PBEsol gives LiFeP (space group P4/nmm) a density of 4.02 g/cm³, an energy above competing phases of -29 meV/atom and a states at Fermi level of 0.51 per eV per atom.
HSE06 predicts that NdCuO2 (space group R-3m) (temperature: 300) has a lattice thermal conductivity in its best direction at 300 K by the Boltzmann equation in HSE06 of 21.28 W/(m K), a mean lattice thermal conductivity with one isotope of each element at 300 K by the Boltzmann equation in HSE06 of 18.88 W/(m K), a share of the heat-carrying phonons' scattering that is by four-phonon collisions at 300 K by the Boltzmann equation in HSE06 of 11.9 %, a free path beyond which half of the heat is carried at 300 K by the Boltzmann equation in HSE06 of 169.4 nm, a lattice thermal conductivity along a at 300 K by the Boltzmann equation in HSE06 of 16.97 W/(m K) and a lattice thermal conductivity along b at 300 K by the Boltzmann equation in HSE06 of 16.97 W/(m K).
r2SCAN+rVV10 gives In3GaSb4 (space group P-43m) a density of 5.66 g/cm³, an energy above competing phases of 12 meV/atom and a cohesive energy of 2.96 eV/atom.
HSEsol predicts that InAl(BO3)2 (space group R-3) has a formation energy of -2.58 eV/atom.
HSE06 gives ordered Ba0.5Sr0.5O (space group R-3m) a lattice thermal conductivity in its best direction at 300 K by the Boltzmann equation in HSE06 of 3.65 W/(m K).
Measurements on Bi2TeSe2 (R-3m) find a density of 7.94 g/cm³ (skippenite, calculated from X-ray cell). Measurements on Bi2TeSe2 (alloy, R-3m) find a band gap of 0.25 eV (ARPES at 10-80 K). HSE06+D3 gives skippenite (Bi2TeSe2) a calculated least direct gap of 1.04 eV, a density of 8.07 g/cm³ and an energy above competing phases of 39 meV/atom.
Experiment gives SmOCl (P4/nmm) a formation enthalpy of -994.9 kJ/mol, or -3.437 eV/atom (powder, average of published experimental values). r2SCAN predicts that SmOCl (space group P4/nmm) has a formation energy of -3.43 eV/atom.
HSE06 predicts that CdZnSeS (space group R3m) has a formation energy of -0.79 eV/atom.
HSE06 predicts that MgSiAsP (space group Cc) has a calculated least direct gap of 1.86 eV.
PET-MAD, in a cluster expansion on structures that the potential relaxed and DFT didn't gives BaCaMgP2 (space group Cmc2_1) (pair: Ba Ca) (remark: from a poor fit) a share of antisites at 1000 K by a learned potential's cluster expansion of 0.8 %.
PET-OMat, by classical dynamics predicts that D019 Ni3In (temperature: 800) has a mean linear thermal expansion from 300 K to 800 K in dynamics under a universal potential of 16.6 10⁻⁶/K.
r2SCAN predicts that BaSrTa2O7(001) surface (space group Immm) has a surface energy of 0.68 J/m2.
r2SCAN+rVV10 predicts that Tl5Hg2Te5 (space group C2/m) has a net magnetic moment of 0.00 μB/atom.
r2SCAN+rVV10, from the optical spectrum predicts that La10Sn4O3 (space group I4/mmm) has a plasma energy of the free electrons of 3.18 eV.
r2SCAN+U with independent particles and r2SCAN+U's gap, where absorption reaches 1 per μm gives cupromolybdite (Cu3Mo2O9) (remark: by direct transitions alone, 0.10 eV above the indirect gap) a photon energy at which absorption reaches 1 per μm of 2.21 eV.
HSE06 predicts that Ca2Nb2O7 (space group P-1) (temperature: 300) has a lattice thermal conductivity in its best direction at 300 K by the Boltzmann equation in HSE06 of 3.06 W/(m K), a mean lattice thermal conductivity with one isotope of each element at 300 K by the Boltzmann equation in HSE06 of 2.57 W/(m K), a share of the heat-carrying phonons' scattering that is by four-phonon collisions at 300 K by the Boltzmann equation in HSE06 of 9.2 %, a free path beyond which half of the heat is carried at 300 K by the Boltzmann equation in HSE06 of 16.3 nm, a lattice thermal conductivity along a at 300 K by the Boltzmann equation in HSE06 of 2.59 W/(m K) and a lattice thermal conductivity along b at 300 K by the Boltzmann equation in HSE06 of 2.70 W/(m K).
r2SCAN gives Ti4NiBi2 (space group I4/mcm) a width of the hyperbolic range of photon energy of 0.00 eV, a chroma C* of 3, a lightness L* of 76.5, a redness a* of 2, a yellowness b* of 3 and a least plasma energy over polarisations of 0.94 eV.
HSEsol gives GaGeBr (space group Cmcm) a calculated band gap of 0.94 eV.
r2SCAN+rVV10 predicts that CdIn2GeN4 (space group I-42m) has a lattice thermal conductivity along a at 300 K by the Boltzmann equation in r2SCAN of 38.10 W/(m K), a lattice thermal conductivity along b at 300 K by the Boltzmann equation in r2SCAN of 38.10 W/(m K), a lattice thermal conductivity along c at 300 K by the Boltzmann equation in r2SCAN of 33.77 W/(m K), a free path beyond which half of the heat is carried at 300 K by the Boltzmann equation in r2SCAN of 231.7 nm, a mean lattice thermal conductivity with one isotope of each element at 300 K by the Boltzmann equation in r2SCAN of 38.71 W/(m K) and a share of the heat-carrying phonons' scattering that is by four-phonon collisions at 300 K by the Boltzmann equation in r2SCAN of 5.6 %.
PBEsol, on the structure from r2SCAN, of the electrons alone, at long wavelengths predicts that CaMg2N2 (space group P-3m1) has a refractive index in PBEsol of 2.410 and a birefringence in PBEsol of 0.096.
r2SCAN+rVV10 gives MgPdBi2 (space group P4/nmm) a density of 9.66 g/cm³, an energy above competing phases of 145 meV/atom, a cohesive energy of 3.05 eV/atom and a states at Fermi level of 0.44 per eV per atom.
r2SCAN gives Sc3AlB4 (space group P-6m2) a bulk modulus of 139 GPa.
r2SCAN gives Ba2ZnTeO6 (space group C2/m) a net magnetic moment of 0.00 μB/atom.
In the lab, Sr2Bi2O2Se3 (P21/c) shows a volume of 24.33 Å³/atom (295 K, diffraction). r2SCAN+rVV10 gives Sr2Bi2O2Se3 (space group C2/m) a volume of 24.2 Å³/atom.
r2SCAN+rVV10 predicts that La4Ir2I3 (space group P-3m1) has a bulk modulus of 34 GPa.
the Boltzmann equation for a metal (r2SCAN, scaled by Ziman's formula, with PBEsol's spin-orbit correction) predicts that YHfGa6 (space group P4/mmm) has a phonon-limited resistivity at 77 K by Ziman's formula in r2SCAN, with any correction for spin-orbit coupling of 3.32 μΩ cm.
r2SCAN+rVV10 predicts that Ba4Sr8Ca (space group R-3m) has a shear modulus of 7 GPa and a Young's modulus of 18 GPa.
r2SCAN gives Ca3GeN3 (space group R-3) a lattice thermal conductivity along a at 300 K by the Boltzmann equation in r2SCAN of 7.14 W/(m K), a lattice thermal conductivity along b at 300 K by the Boltzmann equation in r2SCAN of 7.14 W/(m K), a lattice thermal conductivity along c at 300 K by the Boltzmann equation in r2SCAN of 6.43 W/(m K), a free path beyond which half of the heat is carried at 300 K by the Boltzmann equation in r2SCAN of 49.6 nm, a mean lattice thermal conductivity with one isotope of each element at 300 K by the Boltzmann equation in r2SCAN of 6.98 W/(m K) and a share of the heat-carrying phonons' scattering that is by four-phonon collisions at 300 K by the Boltzmann equation in r2SCAN of 4.0 %.
Experiment gives B2O3 (amorphous) a thermal conductivity of 0.58 W/(m K) (300 K) and a thermal conductivity of 0.52 W/(m K) (298 K, hot-wire). Boltzmann equation in PET-MAD, on a structure that the potential relaxed and DFT didn't predicts that alpha-B2O3 (space group P3121) (temperature: 300) has a share of the lattice thermal conductivity that is tunnelling between modes at 300 K by the Boltzmann equation in a learned potential of 5.05 %, a share of the heat-carrying phonons' scattering that is by four-phonon collisions at 300 K by the Boltzmann equation in a learned potential of 11.5 %, a free path beyond which half of the heat is carried at 300 K by the Boltzmann equation in a learned potential of 12.3 nm, a lattice thermal conductivity along a at 300 K by the Boltzmann equation in a learned potential of 9.77 W/(m K), a lattice thermal conductivity along b at 300 K by the Boltzmann equation in a learned potential of 9.77 W/(m K) and a lattice thermal conductivity along c at 300 K by the Boltzmann equation in a learned potential of 4.75 W/(m K).
Boltzmann equation in r2SCAN gives Ag2InAlSe2S2 (space group C2) a share of the lattice thermal conductivity that is tunnelling between modes at 300 K by the Boltzmann equation in r2SCAN of 21.07 %, a ratio of the best direction's lattice thermal conductivity to the worst's at 300 K by the Boltzmann equation in r2SCAN of 1.43, a lattice thermal conductivity in its worst direction at 300 K by the Boltzmann equation in r2SCAN of 0.45 W/(m K), a mean width of the phonons, as a share of their frequency, at 300 K by the Boltzmann equation in r2SCAN of 5.16 % and a mean lattice thermal conductivity in r2SCAN at 300 K of 0.534 W/(m K).
TASK gives MgCd2ZnTe4 (space group I-4) a calculated band gap of 2.59 eV.
r2SCAN gives SrNiAl4(010) surface (space group Cmcm) (spin-unpolarized) a work function of 3.95 eV.